How well do first-principles methods describe LiCa2C3H (P4/mbm)?

Volume
- experiment: 12.48 Å³/atom (150 K, diffraction)
- calculated, r2SCAN meta-GGA: 12.35 Å³/atom
- calculated, DFT (PBE): 12.48 Å³/atom
- calculated, r²SCAN+rVV10: 12.25 Å³/atom